hybrid DFT (HSE06) predicts that YLuAl2O6 in P-3m1 has a photon energy at which the absorption coefficient reaches 10 μm⁻¹ of 6.792 eV, a reflectance (589 nm) of 8.815 %, a n at 589 nm of 1.845, an optical constant k at λ = 589 nm of 0.000, a n at 193 nm of 2.209 and an optical constant k at λ = 193 nm of 0.072. GW (G0W0@HSE06) gives Sr3WS6 in C2/m a photon energy at which the absorption coefficient reaches 10 μm⁻¹ of 1.604 eV, a reflectance (589 nm) of 43.77 %, a n at 589 nm of 3.402, an optical constant k at λ = 589 nm of 2.196, a n at 193 nm of 2.307 and an optical constant k at λ = 193 nm of 1.309. GW (G0W0@r2SCAN) predicts that CuNbO3 in P2_1/c ((001) biaxial strain, ε_∥ = +2%, ε_⊥ = 0) has a photon energy at which the absorption coefficient reaches 10 μm⁻¹ of 1.830 eV, a reflectance (589 nm) of 33.66 %, a n at 589 nm of 3.520, an optical constant k at λ = 589 nm of 0.890, a n at 193 nm of 2.234 and an optical constant k at λ = 193 nm of 1.473. HSE06+D3 predicts that N in C2221 (at 1 GPa) has a photon energy at which the absorption coefficient reaches 10 μm⁻¹ of 10.09 eV, a reflectance (589 nm) of 2.720 %, a n at 589 nm of 1.395, an optical constant k at λ = 589 nm of 0.000, a n at 193 nm of 1.481 and an optical constant k at λ = 193 nm of 0.000. As measured, N2 (solid) at ambient pressure has a refractive index of 1.22 (at 488 nm, 60 K). DFT (PBEsol) gives Tl6WO12 in R-3 (+2.25% shear strain between [11-20] and [0001]) a photon energy at which the absorption coefficient reaches 10 μm⁻¹ of 2.048 eV, a reflectance (589 nm) of 29.63 %, a n at 589 nm of 3.289, an optical constant k at λ = 589 nm of 0.547, a n at 193 nm of 1.765 and an optical constant k at λ = 193 nm of 0.809. hybrid DFT (HSE06) predicts that ScAl6GaN8 in P3m1 (+2.4% axial strain in the [0001] direction) has a photon energy at which the absorption coefficient reaches 10 μm⁻¹ of 4.998 eV, a reflectance (589 nm) of 13.01 %, a n at 589 nm of 2.128, an optical constant k at λ = 589 nm of 0.000, a n at 193 nm of 2.563 and an optical constant k at λ = 193 nm of 0.538. EV93 gives YbI2 in Pnnm (shear strain of +5.4% between the [001] and [100] directions) a photon energy at which the absorption coefficient reaches 10 μm⁻¹ of 5.037 eV, a reflectance (589 nm) of 11.31 %, a n at 589 nm of 2.014, an optical constant k at λ = 589 nm of 0.000, a n at 193 nm of 2.391 and an optical constant k at λ = 193 nm of 1.594. DFT (r2SCAN) predicts that ordered Cd0.5Zn0.5Te in P-4m2 (+1% axial strain in the [110] direction) has a photon energy at which the absorption coefficient reaches 10 μm⁻¹ of 2.586 eV, a reflectance (589 nm) of 27.44 %, a n at 589 nm of 3.185, an optical constant k at λ = 589 nm of 0.207, a n at 193 nm of 1.554 and an optical constant k at λ = 193 nm of 2.398. mBJ predicts that LiBa4Ta3O12 in Im-3m has a photon energy at which the absorption coefficient reaches 10 μm⁻¹ of 4.527 eV, a reflectance (589 nm) of 12.34 %, a n at 589 nm of 2.083, an optical constant k at λ = 589 nm of 0.000, a n at 193 nm of 2.635 and an optical constant k at λ = 193 nm of 1.250. DD-RSH-CAM gives CsRbI2O6 in Pm a photon energy at which the absorption coefficient reaches 10 μm⁻¹ of 6.381 eV, a reflectance (589 nm) of 7.540 %, a n at 589 nm of 1.757, an optical constant k at λ = 589 nm of 0.000, a n at 193 nm of 2.288 and an optical constant k at λ = 193 nm of 0.170. hybrid DFT (HSE06) predicts that KRuF6 in R-3 has a photon energy at which the absorption coefficient reaches 10 μm⁻¹ of 5.731 eV, a reflectance (589 nm) of 5.199 %, a n at 589 nm of 1.591, an optical constant k at λ = 589 nm of 0.000, a n at 193 nm of 1.660 and an optical constant k at λ = 193 nm of 1.343. DFT (r2SCAN) gives Y6WO12 in R-3 a photon energy at which the absorption coefficient reaches 10 μm⁻¹ of 4.022 eV, a reflectance (589 nm) of 13.51 %, a n at 589 nm of 2.163, an optical constant k at λ = 589 nm of 0.000, a n at 193 nm of 2.446 and an optical constant k at λ = 193 nm of 0.431. PBEsol0 gives PbTe in P6_3/mmc (+1% axial strain in the [0001] direction) a photon energy at which the absorption coefficient reaches 10 μm⁻¹ of 2.260 eV, a reflectance (589 nm) of 46.70 %, a n at 589 nm of 5.312, an optical constant k at λ = 589 nm of 0.156, a n at 193 nm of 0.671 and an optical constant k at λ = 193 nm of 2.220. When unstrained PbTe (Fm-3m) is measured, the refractive index is 5.48 (at 18520 nm). GW (G0W0@HSE06) gives SbN9 in R-3 (under 0.5 GPa pressure) a photon energy at which the absorption coefficient reaches 10 μm⁻¹ of 5.868 eV, a reflectance (589 nm) of 11.47 %, a n at 589 nm of 2.024, an optical constant k at λ = 589 nm of 0.000, a n at 193 nm of 3.555 and an optical constant k at λ = 193 nm of 0.774. r2SCAN+D3(BJ) gives tetragonal BiOBr in P4/nmm (-4.5% biaxial strain in the (001) plane) a photon energy at which the absorption coefficient reaches 10 μm⁻¹ of 4.115 eV, a reflectance (589 nm) of 19.84 %, a n at 589 nm of 2.606, an optical constant k at λ = 589 nm of 0.000, a n at 193 nm of 2.230 and an optical constant k at λ = 193 nm of 2.156. In the lab, BiOBr (layered BiOBr, P4/nmm) shows a refractive index of 2.2 (nanostructure, at 1550 nm, in the basal plane, spectral ellipsometry). M08-SO gives MgTiO3 in R-3c a photon energy at which the absorption coefficient reaches 10 μm⁻¹ of 7.452 eV, a reflectance (589 nm) of 10.27 %, a n at 589 nm of 1.943, an optical constant k at λ = 589 nm of 0.000, a n at 193 nm of 2.327 and an optical constant k at λ = 193 nm of 0.000. Experimentally, MgTiO3 (geikielite (hexagonal), R-3) has a refractive index of 2.19 (mean index). DFT (r2SCAN) gives Na2LiPSe4 in I-4 a photon energy at which the absorption coefficient reaches 10 μm⁻¹ of 3.539 eV, a reflectance (589 nm) of 17.86 %, a n at 589 nm of 2.464, an optical constant k at λ = 589 nm of 0.017, a n at 193 nm of 2.161 and an optical constant k at λ = 193 nm of 1.068. HSEsol predicts that Cd2HgSe2Te in P3m1 has a photon energy at which the absorption coefficient reaches 10 μm⁻¹ of 2.143 eV, a reflectance (589 nm) of 26.45 %, a n at 589 nm of 3.046, an optical constant k at λ = 589 nm of 0.440, a n at 193 nm of 1.768 and an optical constant k at λ = 193 nm of 1.716. TASK gives TeO3 in P6322 a photon energy at which the absorption coefficient reaches 10 μm⁻¹ of 3.744 eV, a reflectance (589 nm) of 13.22 %, a n at 589 nm of 2.128, an optical constant k at λ = 589 nm of 0.158, a n at 193 nm of 2.057 and an optical constant k at λ = 193 nm of 0.423. DFT (PBEsol) predicts that HfGeO4 in I4_1/a has a photon energy at which the absorption coefficient reaches 10 μm⁻¹ of 4.649 eV, a reflectance (589 nm) of 14.61 %, a n at 589 nm of 2.237, an optical constant k at λ = 589 nm of 0.000, a n at 193 nm of 2.978 and an optical constant k at λ = 193 nm of 0.785. r2SCAN-L gives Mg2As2O7 in P-1 a photon energy at which the absorption coefficient reaches 10 μm⁻¹ of 4.704 eV, a reflectance (589 nm) of 8.836 %, a n at 589 nm of 1.846, an optical constant k at λ = 589 nm of 0.000, a n at 193 nm of 1.875 and an optical constant k at λ = 193 nm of 0.487. hybrid DFT (HSE06) gives 2H-WTe2 (under 2 GPa pressure) a photon energy at which the absorption coefficient reaches 10 μm⁻¹ of 1.814 eV, a reflectance (589 nm) of 42.78 %, a n at 589 nm of 4.523, an optical constant k at λ = 589 nm of 1.057, a n at 193 nm of 1.628 and an optical constant k at λ = 193 nm of 2.603. r2SCAN+D4 gives Yb4Sb2O in I4/mmm a photon energy at which the absorption coefficient reaches 10 μm⁻¹ of 1.983 eV, a reflectance (589 nm) of 31.44 %, a n at 589 nm of 3.434, an optical constant k at λ = 589 nm of 0.610, a n at 193 nm of 1.401 and an optical constant k at λ = 193 nm of 1.806. HSE12s predicts that Cs2CdAsH in P2_1/m has a photon energy at which the absorption coefficient reaches 10 μm⁻¹ of 2.314 eV, a reflectance (589 nm) of 24.66 %, a n at 589 nm of 2.973, an optical constant k at λ = 589 nm of 0.035, a n at 193 nm of 1.667 and an optical constant k at λ = 193 nm of 1.251. LC-ωPBE predicts that K2NaYCl6 in R-3 has a photon energy at which the absorption coefficient reaches 10 μm⁻¹ of 12.16 eV, a reflectance (589 nm) of 3.481 %, a n at 589 nm of 1.459, an optical constant k at λ = 589 nm of 0.000, a n at 193 nm of 1.518 and an optical constant k at λ = 193 nm of 0.000. PBE0 predicts that NaGaTe2 in P-4m2 has a photon energy at which the absorption coefficient reaches 10 μm⁻¹ of 3.542 eV, a reflectance (589 nm) of 19.20 %, a n at 589 nm of 2.555, an optical constant k at λ = 589 nm of 0.105, a n at 193 nm of 2.516 and an optical constant k at λ = 193 nm of 1.629. rev-vdW-DF2 predicts that ZnSeO4 in I4_1/a (uniaxially strained by +1.5% along [100], zero transverse strain) has a photon energy at which the absorption coefficient reaches 10 μm⁻¹ of 3.471 eV, a reflectance (589 nm) of 13.98 %, a n at 589 nm of 2.194, an optical constant k at λ = 589 nm of 0.001, a n at 193 nm of 2.106 and an optical constant k at λ = 193 nm of 0.518. B3PW91 predicts that In2GaAlN4 in Amm2 (-1% uniaxial strain along [100]) has a photon energy at which the absorption coefficient reaches 10 μm⁻¹ of 3.289 eV, a reflectance (589 nm) of 17.90 %, a n at 589 nm of 2.467, an optical constant k at λ = 589 nm of 0.003, a n at 193 nm of 2.613 and an optical constant k at λ = 193 nm of 0.731. DFT (r2SCAN) gives InAl5As4P2 in P3m1 (under 2 GPa pressure) a photon energy at which the absorption coefficient reaches 10 μm⁻¹ of 3.216 eV, a reflectance (589 nm) of 27.50 %, a n at 589 nm of 3.205, an optical constant k at λ = 589 nm of 0.000, a n at 193 nm of 1.569 and an optical constant k at λ = 193 nm of 2.858. rev-vdW-DF2 predicts that AuS2TaO7 in Cmcm has a photon energy at which the absorption coefficient reaches 10 μm⁻¹ of 3.492 eV, a reflectance (589 nm) of 16.15 %, a n at 589 nm of 2.343, an optical constant k at λ = 589 nm of 0.041, a n at 193 nm of 1.764 and an optical constant k at λ = 193 nm of 1.004. DFT (PBEsol) predicts that K3Ag3SbAs in R3m (under 4.5 GPa pressure) has a photon energy at which the absorption coefficient reaches 10 μm⁻¹ of 1.495 eV, a reflectance (589 nm) of 49.04 %, a n at 589 nm of 4.138, an optical constant k at λ = 589 nm of 2.466, a n at 193 nm of 1.231 and an optical constant k at λ = 193 nm of 1.192. DFT (PBEsol) gives Ga6As3P2Sb in Cm a photon energy at which the absorption coefficient reaches 10 μm⁻¹ of 1.396 eV, a reflectance (589 nm) of 44.23 %, a n at 589 nm of 4.447, an optical constant k at λ = 589 nm of 1.492, a n at 193 nm of 1.027 and an optical constant k at λ = 193 nm of 2.491.